First-principles data

At the r²SCAN+D3(BJ)+SOC level, Si substituting for As in B4PAsSb2 (Pmm2) (1 in 8) (remark: doubtful: it includes the strain energy of another functional's geometry) shows an energy of substitution of 0.4 eV.
At the N12 level, Si-site B (site 2 of 3) in C6Hf2Si3W (P3m1, #156) (substitution level 1/9) shows a N(E) within ~0.4 eV of E_F of 0.231 states/eV per atom.
At the r²SCAN level, a neutral K vacancy (13-fold site) in K2Na2SSe (P4mm) (24-atom cell) shows a net spin magnetization integrated over the cell of 1 Bohr magnetons and a largest on-site spin moment of 0.159 Bohr magnetons.
According to OFR2, Mn5Si3-type Si3Y5 has a N(E) within ~0.4 eV of E_F of 0.619 states/eV per atom.
At the r²SCAN level, the (100) facet of AgCa2Pd2 (Immm, #71) (4.5 Å slab) (remark: doubtful) shows a N(E) within ~0.2 eV of E_F of 0.409 states/eV per atom.
At the HISS level, FeMgPtRh (F-43m, #216) shows a theoretical VBM–CBM gap of 0.0 eV.
According to HSE06+D3(BJ), a freestanding sheet of vanadium pentoxide (P21/c, #14) (1L) has a theoretical minimum direct band gap of 3.986 eV. Experiment gives bulk V2O5 (Pmmn) a smallest direct gap of 2.3 eV (powder, diffuse reflectance).
At the r²SCAN level, neutral interstitial O in AlGa2InO6 (R-3, #148) (40-atom supercell) shows a largest host-atom relaxation distance of 1.470 angstrom.